Relaxed structures from a DFT study of interstitial Ar in HfS2 (P-3m1)

They can include metastable forms and reference structures, such as a clean host or a free molecule. Learned potentials proposed many of the starting structures, and made any amorphous part.

A periodic cell (ArHf18S36), relaxed in HSE06:
55
Lattice="10.8913 0 0 5.4457 9.4321 0 0 0 11.7602" pbc="T T T"
S 10.89 2.185 1.166
S 7.331 8.345 1.167
S 14.444 8.342 1.169
S 3.604 2.084 1.29
S 7.28 2.083 1.285
S 9.056 5.232 1.289
S 12.722 5.232 1.291
S 5.442 5.27 1.293
S 10.89 8.404 1.286
Ar 10.893 0.004 2.965
S 5.45 1.029 4.595
S 3.624 4.201 4.595
S 7.289 4.207 4.593
S 10.895 4.168 4.589
S 9.06 7.353 4.589
S 12.73 7.351 4.596
S 1.939 1.113 4.686
S 8.969 1.114 4.693
S 5.454 7.206 4.689
Hf 10.891 6.286 5.937
Hf 0.004 0.001 6.006
Hf 5.457 3.145 5.992
Hf 3.661 0 6.076
Hf 7.236 0.005 6.076
Hf 1.836 3.166 6.067
Hf 9.065 3.17 6.073
Hf 3.623 6.27 6.071
Hf 7.284 6.268 6.07
S 10.896 2.075 7.444
S 7.247 8.395 7.449
S 14.549 8.398 7.45
S 3.672 2.12 7.471
S 7.235 2.118 7.475
S 5.454 5.203 7.467
S 9.116 5.26 7.467
S 12.675 5.259 7.458
S 10.897 8.343 7.464
S 1.82 1.056 10.162
S 5.443 1.093 10.181
S 9.068 1.056 10.164
S 3.663 4.176 10.178
S 7.223 4.175 10.18
S 10.891 4.232 10.174
S 5.444 7.329 10.166
S 9.107 7.319 10.174
S 12.671 7.314 10.169
Hf 10.892 0.004 11.535
Hf 3.657 0.001 11.571
Hf 9.06 3.171 11.574
Hf 12.72 3.17 11.573
Hf 7.273 6.267 11.575
Hf 10.891 6.287 11.649
Hf 14.504 6.269 11.573
Hf 12.68 9.431 11.566
Hf 5.44 3.151 11.701

A periodic cell (ArHf18S36, charge +2), relaxed in DD-RSH-CAM:
55
Lattice="10.8913 0 0 5.4457 9.4321 0 0 0 11.7602" pbc="T T T"
Hf 7.2 0.053 0.003
Hf 5.388 3.19 0.006
Hf 9.023 3.2 0.019
Hf 3.581 0.056 0.137
Hf 12.646 3.214 0.129
Hf 7.207 6.331 0.088
Hf 10.842 6.333 0.056
Hf 14.456 6.333 0.069
Hf 10.818 0.057 0.164
S 7.203 2.143 1.444
S 3.605 2.165 1.523
S 10.798 2.181 1.54
S 5.387 5.26 1.483
S 9.031 5.274 1.491
S 12.647 5.316 1.53
S 7.214 8.417 1.545
S 10.864 8.43 1.499
S 14.413 8.433 1.51
S 7.442 4.039 4.234
S 5.61 1.084 4.269
S 3.695 4.138 4.318
S 5.485 7.33 4.292
S 12.668 7.38 4.308
S 9.222 0.955 4.422
S 11.004 4.135 4.402
S 9.175 7.443 4.4
S 1.894 0.863 4.608
Hf 7.409 6.156 5.445
Hf 14.451 6.269 5.571
Hf 3.976 0.147 5.736
Hf 5.619 3.155 5.666
Hf 1.902 3.108 5.847
Hf 10.967 6.242 5.834
Hf 12.84 9.428 5.846
Hf 9.234 3.089 5.886
Hf 5.402 9.284 5.897
S 7.324 2.114 7.225
S 3.895 2.268 7.199
S 9.101 5.221 7.158
S 12.806 5.233 7.217
S 5.399 5.379 7.227
S 10.995 8.379 7.244
S 10.997 1.99 7.293
S 14.459 8.249 7.255
S 6.489 7.084 7.547
Ar 8.064 9.179 8.076
S 5.347 1.076 10.361
S 9.054 1.082 10.382
S 3.546 4.241 10.386
S 10.862 4.239 10.385
S 7.203 4.261 10.356
S 9.022 7.388 10.43
S 12.651 7.369 10.366
S 1.73 1.128 10.51
S 5.381 7.42 10.457

A periodic cell (ArHf18S36), relaxed in DD-RSH-CAM:
55
Lattice="10.8913 0 0 5.4457 9.4321 0 0 0 11.7602" pbc="T T T"
S 10.89 2.185 1.171
S 7.331 8.345 1.172
S 14.445 8.342 1.174
S 3.603 2.084 1.294
S 7.281 2.083 1.29
S 9.056 5.232 1.294
S 12.723 5.232 1.296
S 5.443 5.272 1.298
S 10.89 8.405 1.29
Ar 10.893 0.004 2.966
S 5.449 1.028 4.591
S 3.623 4.202 4.59
S 7.291 4.208 4.588
S 10.894 4.167 4.583
S 9.059 7.352 4.584
S 12.731 7.351 4.591
S 1.939 1.113 4.681
S 8.969 1.114 4.688
S 5.454 7.206 4.684
Hf 10.89 6.285 5.935
Hf 0.004 0.001 6.004
Hf 5.458 3.146 5.99
Hf 3.66 -0.001 6.076
Hf 7.237 0.005 6.076
Hf 1.835 3.166 6.066
Hf 9.066 3.17 6.072
Hf 3.623 6.27 6.071
Hf 7.284 6.268 6.07
S 10.896 2.074 7.448
S 3.673 2.121 7.473
S 7.236 2.118 7.478
S 5.454 5.203 7.471
S 9.117 5.261 7.471
S 12.674 5.26 7.462
S 10.897 8.341 7.467
S 7.246 8.396 7.452
S 14.55 8.398 7.454
S 1.819 1.056 10.158
S 5.443 1.095 10.178
S 9.068 1.056 10.16
S 3.664 4.176 10.175
S 7.222 4.175 10.177
S 10.891 4.232 10.17
S 5.444 7.33 10.162
S 9.108 7.319 10.171
S 12.671 7.314 10.166
Hf 10.893 0.004 11.536
Hf 3.656 0.001 11.571
Hf 9.061 3.171 11.574
Hf 12.719 3.17 11.573
Hf 7.273 6.267 11.576
Hf 14.505 6.269 11.573
Hf 12.681 9.431 11.566
Hf 5.441 3.152 11.704
Hf 10.89 6.286 11.65
